LaGdO3 (Pna21) | HSE06 | calculated minimum direct energy gap: 5.91 eV | calculated energy gap including spin-orbit interaction: 5.88 eV
ZnAlON (I41md, tetragonal) | r2SCANh | calculated minimum direct energy gap: 3.25 eV | mass density: 5.64 g/cm³ | signed distance to the hull of all other phases (positive above): 215 meV/atom
CuIn2AlO5 (P-6m2, hexagonal) | HSE06 | calculated minimum direct energy gap: 3.02 eV | calculated energy gap including spin-orbit interaction: 1.96 eV
GeO2 (P2/m, monoclinic) | HSE06 | calculated minimum direct energy gap: 4.14 eV | mass density: 5.95 g/cm³ | signed distance to the hull of all other phases (positive above): 48 meV/atom [lab value: GeO2 (amorphous, vitreous): density = 3.637 g/cm³ (298 K); GeO2 (rutile, P42/mnm): band gap = 4.6 eV (single crystal, spectroscopic ellipsometry)]
Cd4Se3S (P63mc) | HSE06 | calculated minimum direct energy gap: 1.68 eV
LaYSb2Se6 (P21/c, monoclinic) | r2SCAN | calculated minimum direct energy gap: 1.65 eV
KYHf2N4 (R-3m) | HSE06 | calculated minimum direct energy gap: 3.04 eV
BeS (Cmc21, orthorhombic) | HSE06 | calculated minimum direct energy gap: 4.32 eV | mass density: 2.25 g/cm³ | signed distance to the hull of all other phases (positive above): 81 meV/atom [lab value: BeS (ZnS type, F-43m): density = 2.36 g/cm³]
AuIrS2 (R-3m, rhombohedral) | HSE06 | calculated minimum direct energy gap: 2.56 eV | mass density: 9.80 g/cm³
LiAlSiS4 (I-4, tetragonal) | HSE06 | calculated minimum direct energy gap: 4.37 eV
Sc(OCN)(OH)2 (Ima2) | HSE06 | calculated minimum direct energy gap: 5.22 eV | mass density: 1.89 g/cm³ | signed distance to the hull of all other phases (positive above): 168 meV/atom
Sn2GeTe3 (P3m1, trigonal) | HSE06 | calculated minimum direct energy gap: 0.73 eV
BePt2O5 (Cmcm, orthorhombic) | HSE06 | calculated minimum direct energy gap: 3.24 eV | mass density: 9.34 g/cm³ | signed distance to the hull of all other phases (positive above): 129 meV/atom
TlAlGeSiO6 (I41/a) | HSE06 | calculated minimum direct energy gap: 5.91 eV
Mg3BeS4 (P-43m, cubic) | HSEsol | calculated minimum direct energy gap: 4.55 eV | mass density: 2.18 g/cm³ | signed distance to the hull of all other phases (positive above): 102 meV/atom
CsRbHfMoN4 (P213, cubic) | r2SCAN | calculated minimum direct energy gap: 2.20 eV
HfNb4O8 (P63/mmc) | HSE06 | calculated minimum direct energy gap: 1.97 eV | calculated energy gap including spin-orbit interaction: 1.55 eV | mass density: 7.21 g/cm³ | signed distance to the hull of all other phases (positive above): 65 meV/atom
1T-SnSe2 (P-3m1, trigonal) | HSE06 | calculated minimum direct energy gap: 1.85 eV [lab value: smallest direct gap = 1.62 eV (optical measurement)]
CsRbLa2Si2O8 (P21, monoclinic) | HSE06 | calculated minimum direct energy gap: 6.44 eV | calculated energy gap including spin-orbit interaction: 6.44 eV
ZnTiWO6 (P3, trigonal) | HSE06 | calculated minimum direct energy gap: 4.72 eV | calculated energy gap including spin-orbit interaction: 4.59 eV | mass density: 6.56 g/cm³ | signed distance to the hull of all other phases (positive above): 88 meV/atom
HgGa2SiP4 (I-4, tetragonal) | HSE06 | calculated minimum direct energy gap: 1.75 eV | calculated energy gap including spin-orbit interaction: 1.71 eV | mass density: 4.92 g/cm³ | signed distance to the hull of all other phases (positive above): 32 meV/atom
Na3Li8Er3O10 (C2/c) | HSE06 (remark: 4f levels left out) | calculated minimum direct energy gap: 6.41 eV
RbGeSbO5 (Pna21, orthorhombic) | HSE06 | calculated minimum direct energy gap: 4.31 eV
RaSiO3 (P212121, orthorhombic) | r2SCAN | calculated minimum direct energy gap: 4.89 eV